Computed values

MgPd<sub>5</sub>AlGa [I4mm, No. 107]
functional: PET-OMat-S (machine-learned potential)
formation energy from the elements: -0.71 eV/atom

carbon dioxide [Fm-3m, No. 225]
functional: LDA
mean atomic volume: 7.0 Å³ per atom
measured: CO2 (Pa-3): volume = 14.82 Å³/atom (150 K, diffraction)